1. AgMn12Se12At (space group P1): DFT-HSE06 calculated VBM–CBM gap 2.67 eV
2. FeB-type TiSi (space group Pnma): DFT-r2SCAN average formation energy E_f for a vacancy set 2.34 eV
3. (0001)-oriented hexagonal Mn5Si3 surface (space group P63/mcm): DFT-r2SCAN (remark: on (0001), next to Mn) r2SCAN NH3* dissociation barrier 1.17 eV, r2SCAN TS energy for NH3 dissociation relative to the gas-phase molecule and clean surface -0.05 eV, r2SCAN dissociative adsorption energy of NH3 (adjacent fragments) -0.79 eV
4. HoPt (space group Pnma), (101) surface: DFT-r2SCAN work function φ 2.76 eV
5. Zr2Sn intermetallic (space group P63/mmc): DFT-r2SCAN mass density 7.54 g/cm^3, cohesive energy (E_coh) 5.39 eV/atom, D(E_F) 0.24 per eV per atom
6. LaSc2O4 (space group Cmcm): DFT-r2SCAN atomic volume 12.8 Å3/atom
7. Hf2SnV5S12 (space group P-1): DFT-r2SCAN (remark: the magnetic order is undecided) net magnetic moment μ 0.00 μB/atom
8. V4Mo3Tc (space group Pmmm): DFT-r2SCAN B_0 239 GPa
9. magnesium cobalt gallium oxide MgCoGaO4 (space group Imma), (110) surface, on: cation: DFT-r2SCAN energy change upon CO adsorption on a metal or metalloid ion -1.27 eV
10. Ba4InO (space group Cmcm), (010) surface: r2SCAN+rVV10 specific surface energy 0.40 J/m²
11. MgTa2O6 (space group P42/mnm): DFT-r2SCAN mass density 7.82 g/cm^3, decomposition energy (negative if stable) -43 meV per atom, cohesive energy (E_coh) 6.96 eV/atom
12. Sr16Ti15TeO48 (space group R3m), no spin: DFT-HSE06 calculated VBM–CBM gap 1.94 eV
13. Cs4BaCaH8 (space group Cmmm): DFT-r2SCAN net magnetic moment μ 0.00 μB/atom
14. zirconium tantalum carbide Zr3Ta6C7 (space group P-31m): DFT-r2SCAN mass density 11.57 g/cm^3, cohesive energy (E_coh) 8.18 eV/atom, D(E_F) 0.40 per eV per atom
15. Hf7SnB12Sb (space group P3m1): DFT-PBEsol mass density 10.76 g/cm^3, decomposition energy (negative if stable) 44 meV per atom, D(E_F) 0.21 per eV per atom
16. antiperovskite La3InO: r2SCAN+rVV10 modulus of rigidity (G) 41 GPa, Young's modulus of elasticity 105 GPa
17. zirconium gallium carbide Zr9Ga2C6 (space group C2/m): DFT-r2SCAN atomic volume 16.3 Å3/atom
18. nickel platinum phosphide Ni3Pt5P3 (space group I41md): DFT-r2SCAN B_0 217 GPa
19. InSn2Se2Br (space group P21/m): r2SCAN+rVV10 modulus of rigidity (G) 15 GPa, Young's modulus of elasticity 39 GPa
20. Ga3PSe3 (space group C2221): r2SCAN+rVV10 modulus of rigidity (G) 32 GPa, Young's modulus of elasticity 80 GPa
21. gadolinium magnesium zirconium oxide Gd2MgZrO6 (space group Ibca): DFT-HSE06 calculated VBM–CBM gap 5.11 eV
22. NaLa3GeS3 (space group I4132): r2SCAN+rVV10 net magnetic moment μ 0.00 μB/atom
23. ReAl2 intermetallic (space group I4/mmm), (001) surface: DFT-r2SCAN specific surface energy 1.36 J/m²
24. wurtzite-stannite Cu2MnGeSe4: DFT-HSE06 calculated VBM–CBM gap 1.40 eV [expt.: band gap 1.48 eV]
25. Ho2ScHfRe6Os2 (space group P3m1): DFT-r2SCAN atomic volume 17.5 Å3/atom
26. Ga19SbAs20 (space group I-4): r2SCANh net magnetic moment μ 0.00 μB/atom
27. HgSb2O6 (space group P-31m): DFT-HSE06 calculated VBM–CBM gap 2.18 eV
28. zinc beryllium oxide Zn3Be13O16 (space group I-43m), ion: O, by: vacancy, directions: 3: r2SCAN (on a learned potential's structures, which DFT didn't relax again where its forces were small, with any size correction from that potential's own relaxations) migration barrier E_m for 3D O diffusion by the vacancy mechanism 0.83 eV
29. cadmium aluminum sulfide CdAl2S4 (space group Pnma): HSE06+D3 calculated VBM–CBM gap 3.71 eV [expt.: CdAl2S4 (tetragonal, I-4): band gap 4.2 eV (approximate)]
30. calcium rhodium oxide CaRhO3 (space group C2/m): DFT-r2SCAN modulus of rigidity (G) 44 GPa, Young's modulus of elasticity 113 GPa
31. LiAgBeGeS4 (space group I-4), Ga replacing Ge (Ga(Ge)): the study of a defect (r2SCAN, against HSE06's band edges) defect formation energy at mid-gap under the most favorable growth conditions 0.09 eV
32. Li2Sr(O2)2 (space group C2/m): DFT-HSE06 atomic volume 11.3 Å3/atom